First-principles data

Crystal, Symmetry, Functional, Remark, Result, experimental value
Au2Co2Zr7, "Imm2, #44", r2SCAN meta-GGA, -, average volume per atom 20.1 A^3/atom, -
Co5Nb3, "Cmmm, #65", r2SCAN meta-GGA, -, imaginary dielectric function ε2 (interband only) at 0.5 eV 51; imaginary dielectric function ε2 (interband only) at 0.75 eV 42; imaginary dielectric function ε2 (interband only) at 1 eV 36; imaginary dielectric function ε2 (interband only) at 1.25 eV 31; imaginary dielectric function ε2 (interband only) at 1.5 eV 31; imaginary dielectric function ε2 (interband only) at 2 eV 29, -
RhCo3La2As4, "P-4m2, #115", r2SCAN meta-GGA, -, formation energy -0.83 eV per atom, -
Pd4MgSr2Si3, "P-4m2, #115", r2SCAN meta-GGA, "metallic, and in good metals electrons carry most of the heat", Pugh's ratio B/G 3.05; longitudinal elastic wave velocity (vl) 4.71 km s⁻¹; transverse elastic wave velocity vt 2.25 km s⁻¹; average sound velocity 2.53 km s⁻¹; characteristic Debye temperature Θ 282 K; minimum lattice thermal conductivity κ_min 0.72 W/mK, -
CuSCN, P63mc, HSE06 hybrid DFT, -, theoretical smallest valence-to-conduction band separation at the same k-point 3.63 eV; theoretical Eg (with SOC) 3.18 eV, "band gap = 3.6 eV; CuSCN (rhombohedral beta-CuSCN, R3m): smallest direct gap = 3.84 eV (film, UV-vis absorption)"
VPuTlO6, "C2, #5", r2SCAN meta-GGA, -, plutonium site moment 1.64 Bohr magnetons, -
Co2Fe7Hf3, "R-3m, #166", r2SCAN meta-GGA, -, μ_0M_s 1.21 T; spin polarization of the density of states at the Fermi level -39 %, -
Ba8Ti3Nb4O24, P3m1, r2SCAN meta-GGA, -, formation energy -3.27 eV per atom, -
Pd3MgY3, "Cmcm, #63", r2SCAN meta-GGA, -, absorption cross section per unit volume of a small sphere in water from 400 to 700 nm 30 μm²/μm³; absorption cross section per unit volume of a small sphere in water from 700 to 1350 nm 5.1 μm²/μm³, -
RbTiIBr4, C2/m, r2SCAN+rVV10, -, electric field gradient Vzz at Rb -1.06 ×10²¹ V/m²; Rb quadrupolar asymmetry parameter ηQ 0.16; Rb quadrupolar coupling constant CQ (absolute value) 3.42 MHz; highest Rb NQR frequency 1.72 MHz; electric field gradient Vzz at Ti -2.15 ×10²¹ V/m²; Ti quadrupolar asymmetry parameter ηQ 0.88, -
PtRh3, "Pm-3m, #221", r2SCAN meta-GGA, -, theoretical bandgap 0.00 eV, -
CaInB2O6, "R-3, #148", r2SCAN meta-GGA, -, imaginary dielectric function ε2 (interband only) at 0.5 eV 0.96; imaginary dielectric function ε2 (interband only) at 0.75 eV 1.6; imaginary dielectric function ε2 (interband only) at 1 eV 2.1; imaginary dielectric function ε2 (interband only) at 1.25 eV 1.4; imaginary dielectric function ε2 (interband only) at 1.5 eV 1.4; imaginary dielectric function ε2 (interband only) at 2 eV 1.2, -
Ni2V4N, "Fd-3m, #227", r2SCAN meta-GGA, -, average volume per atom 11.2 A^3/atom, -
SnCrRbCl6, "P312, #149", HSE06 hybrid DFT, -, theoretical smallest valence-to-conduction band separation at the same k-point 2.77 eV; theoretical Eg (with SOC) 2.73 eV, -
Fe3(BO3)F3, P63/m, r2SCAN+U, -, largest magnetic moment from the spin density integrated over an atomic sphere 3.41 Bohr magnetons, -
CuNi8Sc3, "R3m, #160", r2SCAN meta-GGA, -, ωp 3.35 eV; root-mean-square Fermi velocity 2.76 ×10⁵ m/s; product of resistivity and mean free path 12.6 ×10⁻¹⁶ Ω m²; smallest intraband plasma frequency 3.27 eV; largest intraband plasma frequency 3.38 eV; ρλ along the most favorable axis 12.4 ×10⁻¹⁶ Ω m², -